DFT results

According to r²SCAN, monoclinic NaS4W2 (space group P2/m, monoclinic) has a density of states within about 0.2 eV of the Fermi level of 0.565 states/eV per atom.
According to PBE+D3(BJ), trigonal SSeW (space group P-3m1, trigonal) has a volume of 18.6 Å³/atom.
At the GW (G0W0 from PBEsol) level, tetragonal OPb (space group P4/nmm, tetragonal) shows a calculated band gap of 1.90 eV. Measurements on OPb (P4/nmm) find a band gap of 1.96 eV (α, direct).
According to rev-vdW-DF2, NbSeTe (space group P63mc) has an elastic constant C33 of 56.09 GPa, an elastic constant C44 of 7.34 GPa and a Poisson's ratio (Hill average) of 0.285.
According to MACE-MPA-0 (machine-learned potential), trigonal Co8RhRu (space group P3m1, trigonal) (+2% uniaxial strain along [11-20]) has an energy relative to the unstrained cell of 3.910 meV/atom and a uniaxial stress, positive in tension of 5.196 GPa.
At the PET-OMat-S+D3(BJ) (machine-learned potential) level, trigonal ordered Mg0.5Zn0.5O (space group P3m1, trigonal) (+2% uniaxial strain along [0001]) shows a volume of 12.1 Å³/atom.
According to PBEsol, Mg2SSe (space group Cm) has a calculated band gap of 2.75 eV.
At the HSE06@PBE level, tetragonal BaO3Zr (space group P4mm, tetragonal) (on the lattice of PbZrO3) shows a calculated band gap of 4.97 eV. In the lab, unstrained BaO3Zr (cubic perovskite, Pm-3m) shows a band gap of 5.3 eV.
According to PBEsol, a two-dimensional (2D) nanosheet of ordered WSe0.5Te1.5 has a lattice constant a of 3.439 Å, a lattice constant b of 5.949 Å, a mean distance to the nearest neighbour of 2.620 Å and a height between the outermost atoms of 3.701 Å.
At the r²SCAN level, orthorhombic Ag3In3Sn2 (space group Pmm2, orthorhombic) (at 1 GPa) shows a lattice constant a of 4.492 Å, a lattice constant b of 6.268 Å, a lattice constant c of 6.507 Å, a density of 8.207 g/cm³, a mean distance to the nearest neighbour of 2.898 Å and a shortest distance from Ag to its first shell of neighbours of 2.807 Å.
At the r²SCAN level, trigonal H3ISr2 (space group P-3m1, trigonal) shows a calculated band gap of 2.63 eV.
According to PW91, WC-type NV (remark: doubtful) has a density of states within about 0.2 eV of the Fermi level of 0.158 states/eV per atom.
According to rev-vdW-DF2, orthorhombic C2Ge2Si3Zr (space group Cmm2, orthorhombic) has a density of states within about 0.2 eV of the Fermi level of 0.228 states/eV per atom.
At the PBE+D3(BJ) level, Ga7AlSb3As5 (space group Cm) (remark: doubtful: it includes the strain energy of another functional's geometry) shows a formation energy of -0.22 eV/atom.
According to PW91, LaMn2Li3 (space group P6/mmm) (-2.4% uniaxial strain along [1-100]) has a magnetic moment of 0.00 μB/atom.
At the rVV10 level, CdSn5S6 (space group Pm) shows a density of 4.951 g/cm³, a mean distance to the nearest neighbour of 2.679 Å, a lattice constant a of 6.028 Å, a lattice constant b of 4.086 Å, a lattice constant c of 12.36 Å and a β of the conventional cell of 98.32 °.
According to PBEsol, spinel Al2CdO4 (+1.6% uniaxial strain along [001]) has an energy relative to the unstrained cell of 0.897 meV/atom and a uniaxial stress, positive in tension of 1.832 GPa.
According to PBEsol, trigonal C4HfSi3 (space group P3m1, trigonal) (at 3 GPa) has an electron effective mass of 0.42 m_e.
According to PBE+D3(BJ), TiMoSe4 (space group P-6m2) (+1.5% uniaxial strain along [0001], other dimensions held) has a mean distance to the nearest neighbour of 2.541 Å, a shortest distance from Mo to its first shell of neighbours of 2.543 Å and a longest distance from Mo to its first shell of neighbours of 2.543 Å.
At the mBJ level, rhombohedral GeMnO3 (space group R3c, rhombohedral) (at 5 GPa) (remark: not the ground state) shows a magnetic moment of 1.00 μB/atom.
At the SevenNet-0 (machine-learned potential) level, PdNi3SiGe3 (space group Pm) shows a volume of 14.0 Å³/atom.
At the r²SCAN level, monoclinic PdSi4TiZr2 (space group Pm, monoclinic) shows a density of states within about 0.2 eV of the Fermi level of 0.535 states/eV per atom.
According to MACE-MPA-0 (machine-learned potential), tetragonal O3RbTa has a formation energy of -2.72 eV/atom.
At the r²SCAN level, Mn4Se3Te (space group Pmm2) (-1.2% uniaxial strain along [100]) shows a calculated smallest direct gap of 0.662 eV.
At the BLYP level, tetragonal Bi2CaPb (space group P4/mmm, tetragonal) shows a formation energy of -0.36 eV/atom.
According to PBE, tetragonal ordered Hf0.5Ti0.5SiO4 (space group I-4m2, tetragonal) has a formation energy of -2.93 eV/atom.
According to MACE-MPA-0 (machine-learned potential), WCoGe (space group P3112) has a formation energy of 0.11 eV/atom.
According to MACE-MPA-0 (machine-learned potential), tetragonal HfNbO4 (space group I-4m2, tetragonal) has a lowest optical phonon at the zone centre (negative if imaginary) of 77.09 cm⁻¹.
According to GFN1-xTB (tight binding), SiGe (space group I-4m2) has a density of states within about 0.2 eV of the Fermi level of 0.441 states/eV per atom and a mean Fermi velocity of 10.27 10⁵ m/s.
At the PBE level, InGa3Al2N6 (space group P-4m2) (+1.5% biaxial strain in the (001) plane) shows a lowest optical phonon at the zone centre (negative if imaginary) of 94.34 cm⁻¹ and a mean electronic relative permittivity of 6.100.
According to AM05, orthorhombic ordered Hf0.25Ti0.75O2 (space group Immm, orthorhombic) (+0.75% biaxial strain in the (001) plane) has a hole mass (harmonic mean over directions) of 2.270 m_e, an energy relative to the unstrained cell of 2.213 meV/atom and a mean in-plane stress, positive in tension of 4.383 GPa.
At the SevenNet-0 (machine-learned potential) level, orthorhombic O3PbTi (space group Amm2, orthorhombic) shows a volume of 13.0 Å³/atom. As measured, O3PbTi (P4mm) has a volume of 12.66 Å³/atom (90 K, diffraction).